We ran HSE06 on InSbTe2 in Cm and found that its mean atomic volume is 33.7 Å^3/atom. When Te2As2S in R-3m is calculated with BEEF-vdW, the lowest q = 0 optical phonon frequency ν_opt (minus sign if imaginary) is 36.13 cm^-1. We ran HSE06 on intermetallic Zr2MoRu in Fm-3m (remark: without LO-TO splitting) and found that its highest Γ-point phonon frequency is 206 cm^-1. When the francium sodium iodide Fr2Na3I5 in C2/m is calculated with PBEsol, the m_e* is 0.28 m₀. We ran r2SCAN+rVV10+SOC on Rh3AsP in I212121 and found that its mean atomic volume is 14.5 Å^3/atom. We ran PBEsol on NaYSeTe in I212121 (+0.8% biaxial strain parallel to (001)) (remark: without LO-TO splitting) and found that its highest Γ-point phonon frequency is 227 cm^-1. We ran PET-OMAD-S (machine-learned potential) on InAlPBi in P2221 and found that its mean atomic volume is 28.1 Å^3/atom. We ran LDA on TiO2(B) in C2/m (ε_[001] = +0.5%, uniaxial) and found that its mean atomic volume is 11.6 Å^3/atom. In the lab, unstrained TiO2 (P42/mnm) shows a volume of 10.38 Å³/atom (diffraction).